DFT results

Within PBEsol, La3Y3P2As4 (#5) (+3% uniaxial strain parallel to [010]) is found to have a calculated band-gap energy of 0.00 eV.
Within r²SCAN+D3(BJ), VZrPt2S8 (#156) is found to have a calculated band-gap energy of 0.00 eV.
C9H5N (P-1) (at 4 GPa) was studied in HISS, where its calculated band-gap energy equals 4.03 eV.
Within vdW-DF2, C7H9NO2S (#1) (biaxially strained by +1.5% in the (100) plane) is found to have a calculated band-gap energy of 4.06 eV.
Within HSE06, LiGaTe2 (#140) is found to have a calculated band-gap energy of 0.69 eV. Experimentally, LiGaTe2 (chalcopyrite, I-42d) has a band gap of 2.31 eV.
FeIn (#191) (ferromagnetic alignment) was studied in r²SCAN+SOC, where its calculated band-gap energy equals 0.00 eV.
CaInSn (#194) (under an applied pressure of 1.5 GPa) was studied in r²SCAN-L, where its calculated band-gap energy equals 0.00 eV.
A two-dimensional crystal of CdI2 was studied in LDA, where its calculated band-gap energy equals 2.31 eV.
Within r²SCANh, Ruddlesden-Popper Ba2SnO4 (I4/mmm) (-1% uniaxial strain along [110]) is found to have a calculated band-gap energy of 4.37 eV.
In3BP4 (#166) (under an applied pressure of 6 GPa) was studied in BEEF-vdW, where its calculated band-gap energy equals 0.00 eV.
C4H5N3Se5 (#2) was studied in HSE06+D3(BJ), where its calculated band-gap energy equals 1.54 eV.
Within HSE06, Mg4PdRh (#65) is found to have a calculated band-gap energy of 0.00 eV.
Pr2Zr2O5S2 (I4/mmm) (at 10 GPa) was studied in PBEsol, where its calculated band-gap energy equals 0.00 eV.
ordered Ga0.25Al0.75N (#215) was studied in GLLB-SC, where its calculated band-gap energy equals 5.45 eV. As measured, Ga0.25Al0.75N (alloy, wurtzite, P63mc) has a band gap of 5.25 eV (film, 300 K, deep-UV photoluminescence).
SnGeSe2 (R-3m) (+2% uniaxial strain along [11-20]) was studied in HSE06, where its calculated band-gap energy equals 0.00 eV.
Within PBEsol, BeCd5O6 (#156) is found to have a calculated band-gap energy of 0.00 eV.
PdInSb4 (P4/mmm) (on the lattice of PdAgSb4) was studied in r²SCAN+rVV10, where its calculated band-gap energy equals 0.00 eV.
GeSiC (#164) (-3.6% (0001) biaxial strain, out-of-plane dimension fixed) was studied in GFN1-xTB (tight binding), where its calculated band-gap energy equals 0.00 eV.
Within HSE06, ZrNbSnS6 (P3m1) is found to have a calculated band-gap energy of 0.00 eV.
Nb2Co4Si3 (P-3m1) (on the lattice of Nb2Co4Al3) was studied in r2SCAN, where its calculated band-gap energy equals 0.00 eV.
Be2Sn2P3Sb (C2) was studied in QSGW, where its calculated band-gap energy equals 1.07 eV.
CrTeO6 (#123) was studied in LAK, where its calculated band-gap energy equals 0.00 eV.
Within WC, Ca3LaPd4 (#123) is found to have a calculated band-gap energy of 0.00 eV.
Within PBEsol, SrPtGa2Si (#107) (under an applied pressure of 2.5 GPa) is found to have a calculated band-gap energy of 0.00 eV.
Cs2RhF5 (P4/mmm) was studied in SCAN+rVV10, where its calculated band-gap energy equals 0.90 eV.
CH4N2Se (#18) (under an applied pressure of 2 GPa) was studied in r²SCAN+D3(BJ), where its calculated band-gap energy equals 2.59 eV.
ThRhAs (#216) (with the lattice vectors of ThRhSb) was studied in r2SCAN, where its calculated band-gap energy equals 0.28 eV.
Within r²SCAN-L, NbRh2Zn (#139) (sheared by +3.6% between the [001] and [110] axes) is found to have a calculated band-gap energy of 0.00 eV.
C2H6Zn (#14) was studied in HSE06, where its calculated band-gap energy equals 5.48 eV.
Within HSE06, ordered Hg0.25Zn0.75S (#156) is found to have a calculated band-gap energy of 1.88 eV.
Within TASK, Ge6H22N2O6P2 (#14) is found to have a calculated band-gap energy of 4.93 eV.
CaZn2Si2 (I4/mmm) (on the lattice of CaAu2Si2) was studied in OFR2, where its calculated band-gap energy equals 0.00 eV.